DFT results

According to GGA-PBEsol, CsPbI$_{2}$Br in Cmc2$_{1}$ has an enthalpy of formation of -1.3 eV/atom.
At the PET-OMAD-S (machine-learned potential) level, the In$_{Pb}$ defect in PbCdSn$_{2}$Se$_{4}$ in P$\bar{1}$ (1 out of 4) shows a ΔE$_{sub}$ of 0.2 eV.
According to HSE, the neutral v$_{Ba}$ defect (site 2 of 2) in Ba$_{2}$CN$_{2}$BrI in Cm (simulation box of 28 atoms) has a theoretical widest gap in the density of states around E$_{F}$ of 4.089 eV, a theoretical E$_{LUMO}$ − E$_{HOMO}$ of 0.254 eV, a total spin magnetic moment of the cell of 0.000 μ_B and a highest spin moment of any atom of 0.384 μ_B.
At the r²SCAN level, the (010) surface of CuInS2 in Pnma (9.5 Å film) shows a theoretical band gap of 0.7 eV. In the lab, bulk CuInS2 (I-42d) shows a band gap of 1.5 eV (optical absorption and thermoreflectance).
At the HSE level, a (0 0 1) slab of tolovkite (IrSbS) (t$_{film}$ = 12.1 Å) shows a CBM depth below vacuum of 4.3 eV.
At the r²SCAN level, the Te$_{Al}$ defect in CaTi2O4-type magnesium aluminum oxide (1 out of 12) shows a total spin magnetic moment of the cell of 1 μ_B.
At the r²SCAN level, the IrCo$_{3}$Ni$_{2}$(11$\bar{2}$0) surface in P3m1 (t$_{film}$ = 5.1 Å) shows a theoretical band gap of 0.0 eV.
At the r²SCAN level, the Ag$_{Hg}$ defect in HgGa$_{2}$Se$_{3}$Te in P1 (1 out of 5) shows a ΔE$_{sub}$ of 0.8 eV.
At the PET-OMAD-S+D3(BJ) (machine-learned potential) level, ZnCd5Be2S4Te4 in Cm shows an enthalpy of formation of -0.5 eV/atom.
At the BEEF-vdW level, the (110) surface of Ru2Ni2Cu in I4/mmm (3.7 Å film) shows an electron work function of 5.1 eV.
According to HSE, W substituting for Pd in kotulskite (PdTe) in P63/mmc (1 in 16) has a ΔE$_{sub}$ of 2.5 eV.
According to GGA-PBEsol, HfTi$_{3}$MoIr$_{3}$ in C2/c has a volume of 15 Å³ per atom.
At the LDA level, the Cr$_{2}$CoC(1 0 0) surface in Pnma (t$_{film}$ = 7.7 Å) shows a net magnetic moment μ of 0.1 μB per atom.
According to GGA-PBEsol, Ag$_{2}$HgSI$_{2}$ in Cmc2$_{1}$ has a G$_{VRH}$ of 7.09 GPa, an aggregate Young's modulus Y (VRH) of 19.77 GPa, a ν (Hill average) of 0.393, a polycrystalline longitudinal elastic wave velocity v$_{l}$ of 2.500 km s⁻¹, a v$_{t}$ (polycrystal) of 1.049 km s⁻¹ and an elastic Debye temperature θ$_{D}$ of 113.5 K.
At the N12 level, the SbGaS$_{2}$Te(0 1 0) surface in Cc (t$_{film}$ = 13.9 Å) shows a theoretical lowest direct band-gap energy E$_{dir}$ of 1.117 eV.
According to r²SCAN, Ir substituting for Cu in 2H-YCuO2 in P63/mmc (12.5% Ir) has a unit-cell edge length a of 3.548 Å, a c of 11.34 Å, a mean dopant–neighbour distance over the 2 closest atoms of 1.885 Å and a relative variation of the volume per atom of 0.886 %.
According to r2SCAN+SOC, the neutral v$_{Ti}$ defect (site 2 of 2) in Ti$_{4}$AgAl$_{5}$ in P4/mmm (supercell size: 40 atoms, reference: pure elements) has an energy of formation of 1.9 eV.
At the HSE level, the Au$_{Cu}$ defect in MgYCu$_{4}$ in F$\bar{4}$3m (1 out of 16) shows a ΔE$_{sub}$ of -0.8 eV.
According to r²SCAN, the Sc$_{2}$AsSe(11$\bar{2}$0) surface in R$\bar{3}$m (t$_{film}$ = 7.6 Å) has an electronic density of states near the Fermi level (within about 0.2 eV) of 0.605 states/eV per atom.
At the GGA-PBEsol level, the Bi$_{Te}$ defect (next to 1 Ag and 2 In) in AgIn$_{4}$AlTe$_{8}$ in P$\bar{4}$2m (1 out of 16) shows a ΔE$_{sub}$ of 0.9 eV.
At the HSE03 level, the BaMnN$_{3}$(1 0 0) surface in Cmcm (t$_{film}$ = 6.2 Å) (remark: doubtful: the cells may differ in a second way, such as a distortion that only some of them made, so their differences needn't come from the stated change) shows a highest spin moment of any atom of 2.231 μ_B.
At the HSE level, the In$_{Mg}$ defect (next to 4 Mg and 4 Zr) in Mg$_{2}$ZrRh in F$\bar{4}$3m (1 out of 16) shows a ΔE$_{sub}$ of -0.7 eV.
According to rev-vdW-DF2, VIrRh$_{4}$ in Cmmm has an electronic density of states near the Fermi level (within about 0.4 eV) of 0.867 states/eV per atom.
According to HSE, V2W in P-3m1 has an electronic density of states near the Fermi level (within about 0.2 eV) of 0.957 states/eV per atom and a mean Fermi speed of 3.940 10⁵ m/s.